First-principles data

Within MS-B86bl, CuGaMn₂ (space group P4/mmm) (remark: doubtful: it includes the strain energy of another functional's geometry) is found to have a formation energy of -0.09 eV/atom. Within SevenNet-0 (machine-learned potential), CuF₆MgNa₂ (space group R3) (remark: without LO-TO splitting) is found to have a highest zone-center phonon frequency of 452 cm-1. In experiments on In0.8Ga0.2As (alloy, F-43m), the highest zone-centre phonon is 250 cm⁻¹ (far-infrared reflectivity). ordered In₀.₈Ga₀.₂As (space group I4̄) was studied in PET-OMat-S (machine-learned potential) (remark: without LO-TO splitting), where its highest zone-center phonon frequency equals 225 cm-1. Within PBEsol, PbZn3Te4 (space group I-42m) is found to have a volume of 31.9 Å³/atom. Within PBEsol, SrZnGeSe4 (space group Ama2) is found to have a formation energy of -0.90 eV/atom. Within PBEsol, Al₇Mo₆ (space group R3̄m) (remark: without LO-TO splitting) is found to have a highest zone-center phonon frequency of 580 cm-1. Within LDA, ReS₂Se₄Ti₂ (space group P3m1) is found to have a density of states within about 0.2 eV of the Fermi level of 0.440 states/eV per atom. Bi₂NSbZn₆ (space group Fm3̄m) was studied in PET-OMat-S (machine-learned potential), where its lowest optical phonon at the zone centre (negative if imaginary) equals -83.63 cm⁻¹. Within MACE-MPA-0 (machine-learned potential), As₆In₇P (space group R3m) is found to have a lowest optical phonon at the zone centre (negative if imaginary) of 23.47 cm⁻¹. Co₇Ta₂ (space group C2/m) was studied in r2SCAN+rVV10, where its net magnetic moment equals 1.03 μB/atom. Within HISS, FeCo2Pb (space group Fm-3m) (remark: doubtful: the run may have ended in a false, metastable or unconverged electronic or spin state) is found to have an elastic constant C11 of -12.02 GPa, an elastic constant C12 of -43.05 GPa and an elastic constant C44 of 57.35 GPa. Within r2SCAN, PtCo4 (space group I4/m) (remark: doubtful: it includes the strain energy of another functional's geometry) is found to have a formation energy of -0.05 eV/atom. Within r2SCAN, Ca₃Hf₂S₇ (space group I4/mmm) is found to have a hole mass (harmonic mean over directions) of 0.668 m_e. LiTaRhTl (space group F-43m) was studied in vdW-DF-C09, where its hole mass (harmonic mean over directions) equals 0.403 m_e, its shear modulus (Hill average) equals 57.94 GPa, its Young's modulus (Hill average) equals 154.5 GPa, its elastic constant C11 equals 204.4 GPa and its elastic constant C12 equals 129.1 GPa. In₅Ni₄ (space group I4/mmm) was studied in r2SCAN (remark: doubtful: the cell is unstable against strain in DFT), where its elastic constant C11 equals 150.2 GPa, its elastic constant C12 equals 84.90 GPa, its elastic constant C13 equals 83.94 GPa, its elastic constant C33 equals 137.2 GPa and its elastic constant C44 equals -25.34 GPa. Within r2SCAN, GaAlNSb (space group Pmc21) is found to have a density of 5.247 g/cm³, a mean distance to the nearest neighbour of 2.132 Å, a lattice constant a of 3.699 Å, a lattice constant b of 6.573 Å, a lattice constant c of 6.052 Å and a mean distance from the N site to its 4 nearest neighbours of 2.000 Å. AgP₃Pt₄Sr₂ (space group P4̄m2) was studied in N12 (remark: doubtful), where its density of states within about 0.2 eV of the Fermi level equals 0.394 states/eV per atom. Within PBEsol, CIn₂N₂O₂ (space group P6₃/mmc) (remark: doubtful) is found to have a hole mass (harmonic mean over directions) of 1.317 m_e. Within MACE-MPA-0 (machine-learned potential), GaS₃Sc₃Se₃ (space group R3) is found to have a bulk modulus of 67 GPa. S₄Sc₃ (space group C2/m) (-1.5% biaxial strain in the (010) plane) was studied in r2SCAN, where its density of states within about 0.2 eV of the Fermi level equals 0.290 states/eV per atom, its energy relative to the unstrained cell equals 4.873 meV/atom and its mean in-plane stress, positive in tension equals -2.470 GPa. Within MACE-MPA-0 (machine-learned potential), ordered Al₀.₅Ga₀.₅SbO₄ (space group Cm) is found to have a volume of 12.5 Å³/atom. BW₂ (space group I4/mcm) was studied in r2SCAN+SOC, where its density of states within about 0.2 eV of the Fermi level equals 0.518 states/eV per atom. AgCsO₂ (space group Pmmm) was studied in RPA@r2SCAN, where its formation energy equals -0.67 eV/atom. CoNi₄Pd₃ (space group I4/mmm) was studied in WC, where its net magnetic moment equals 0.69 μB/atom.